DFT results

HfNAt in Pmmn, No. 59; DD-PBE0; computed band gap: 2.06 eV
molybdenum oxide (MoO₃) in P6₃, No. 173, -2.4% (10-10) biaxial strain; hybrid DFT (HSE06); computed band gap: 3.41 eV; vs experiment: unstrained MoO3 (orthorhombic alpha-MoO3, Pnma): band gap 3.2 eV
Ca-Ag-Au compound Ca₂AgAu in Amm2, No. 38; DFT-PBEsol; computed band gap: 0.00 eV
Cd4Zn3S6Se in R3m, +0.5% biaxial strain in the (0001) plane; DFT (r2SCAN); computed band gap: 1.22 eV